Calculated properties

MS2 run on calcite-type CO₃Zn finished: elastic constant C33 = 162 GPa, elastic constant C44 = 40.7 GPa, elastic constant C66 = 68.9 GPa
vdW-DF2 run on Mg2Pb in Fm-3m finished: elastic constant C33 = 42.3 GPa, elastic constant C44 = 19.2 GPa, elastic constant C66 = 19.2 GPa; vs expt.: C44 30.9 GPa
optB88-vdW run on sylvanite AgAuTe₄ finished: elastic constant C33 = 83.1 GPa, elastic constant C44 = 15.7 GPa, elastic constant C66 = 28.3 GPa
AM05 run on K2Zn(CN)4 in Fd-3m finished: elastic constant C33 = 22.9 GPa, elastic constant C44 = 4.2 GPa, elastic constant C66 = 4.2 GPa
LAK run on 211 MAX phase AlCV₂ finished: elastic constant C33 = 350 GPa, elastic constant C44 = 159 GPa, elastic constant C66 = 130 GPa
DFT (PBE) run on FeO₄V₂ in Fd3̄m finished: elastic constant C33 = 227 GPa, elastic constant C44 = 51.1 GPa, elastic constant C66 = 51.1 GPa
rVV10 run on AlB2-type TaB2 in P6/mmm finished: elastic constant C33 = 423 GPa, elastic constant C44 = 206 GPa, elastic constant C66 = 223 GPa
HSEsol run on iron pyrite (FeS₂) finished: elastic constant C33 = 422 GPa, elastic constant C44 = 130 GPa, elastic constant C66 = 130 GPa; vs expt.: C44 105.2 GPa (pyrite, single crystal, 298 K)
optB88-vdW run on cubic BaSnO3 in Pm-3m finished: elastic constant C33 = 266 GPa, elastic constant C44 = 94.4 GPa, elastic constant C66 = 94.4 GPa
B3LYP run on monoclinic O₄WZn finished: elastic constant C33 = 283 GPa, elastic constant C44 = 53.2 GPa, elastic constant C66 = 7.2 GPa
r2SCAN+D3 run on C₂SiTi₃ MAX phase finished: elastic constant C33 = 388 GPa, elastic constant C44 = 168 GPa, elastic constant C66 = 151 GPa
B3LYP run on rock-salt EuSe in Fm-3m finished: elastic constant C33 = 94.4 GPa, elastic constant C44 = 23.4 GPa, elastic constant C66 = 23.4 GPa; vs expt.: C44 22.8 GPa (NaCl type, single crystal)
OFR2 run on spinel Sn3N4 in Fd-3m finished: elastic constant C33 = 267 GPa, elastic constant C44 = 130 GPa, elastic constant C66 = 130 GPa
RPBE run on scheelite GeO₄Zr finished: elastic constant C33 = 237 GPa, elastic constant C44 = 55.2 GPa, elastic constant C66 = 89.0 GPa
revPBE run on cubic BaF₂ finished: elastic constant C33 = 80.3 GPa, elastic constant C44 = 20.4 GPa, elastic constant C66 = 20.4 GPa; vs expt.: C44 25.4 GPa (300 K)
r2SCAN0 run on RhAs3 in Im-3 finished: elastic constant C33 = 284 GPa, elastic constant C44 = 92.4 GPa, elastic constant C66 = 92.4 GPa
revPBE run on Cu₂Y in Imma finished: elastic constant C33 = 112 GPa, elastic constant C44 = 14.8 GPa, elastic constant C66 = 15.6 GPa
DFT (PBEsol) run on Fe7C3 in Pnma finished: elastic constant C33 = 458 GPa, elastic constant C44 = 129 GPa, elastic constant C66 = 67.3 GPa
DFT (r2SCAN) run on perovskite F₃KNi finished: elastic constant C33 = 176 GPa, elastic constant C44 = 39.2 GPa, elastic constant C66 = 39.2 GPa
optB88-vdW run on filled skutterudite Fe₄P₁₂Pr finished: elastic constant C33 = 312 GPa, elastic constant C44 = 111 GPa, elastic constant C66 = 111 GPa
DFT-LDA run on CaO₃Sn in Pnma finished: elastic constant C33 = 263 GPa, elastic constant C44 = 74.0 GPa, elastic constant C66 = 95.9 GPa
revPBE+D3 run on Ca3Cr2Si3O12 in Ia-3d finished: elastic constant C33 = 286 GPa, elastic constant C44 = 78.8 GPa, elastic constant C66 = 78.8 GPa; vs expt.: C44 84 GPa (uvarovite, garnet, single crystal, 298 K)
hybrid DFT (HSE06) run on otavite (CCdO₃) in R3̄c finished: elastic constant C33 = 105 GPa, elastic constant C44 = 33.2 GPa, elastic constant C66 = 45.3 GPa
HSEsol run on Ga₅Gd₃O₁₂ garnet finished: elastic constant C33 = 301 GPa, elastic constant C44 = 93.1 GPa, elastic constant C66 = 93.1 GPa; vs expt.: C44 90.4 GPa (garnet)
r2SCAN0 run on rock salt BrLi in Fm3̄m finished: elastic constant C33 = 48.6 GPa, elastic constant C44 = 21.7 GPa, elastic constant C66 = 21.7 GPa; vs expt.: C44 19.3 GPa (NaCl structure, single crystal, 298 K, adiabatic, ultrasonic)
LAK run on γ′-Ni3Al in Pm-3m finished: elastic constant C33 = 237 GPa, elastic constant C44 = 137 GPa, elastic constant C66 = 137 GPa; vs expt.: C44 125 GPa (quoted from Yoo)
optB86b-vdW run on NaCl-type BaSe finished: elastic constant C33 = 93.9 GPa, elastic constant C44 = 14.9 GPa, elastic constant C66 = 14.9 GPa
vdW-DF-cx run on Re2C in P63/mmc finished: elastic constant C33 = 980 GPa, elastic constant C44 = 266 GPa, elastic constant C66 = 259 GPa
rev-vdW-DF2 run on AuGa₂ in Fm3̄m finished: elastic constant C33 = 84.1 GPa, elastic constant C44 = 21.7 GPa, elastic constant C66 = 21.7 GPa
MS2 run on rock-salt LaTe in Fm-3m finished: elastic constant C33 = 155 GPa, elastic constant C44 = 8.1 GPa, elastic constant C66 = 8.1 GPa
vdW-DF3-opt2 run on HoPO4 in I41/amd finished: elastic constant C33 = 374 GPa, elastic constant C44 = 77.5 GPa, elastic constant C66 = 18.2 GPa
MS2 run on hcp Tc finished: elastic constant C33 = 586 GPa, elastic constant C44 = 118 GPa, elastic constant C66 = 131 GPa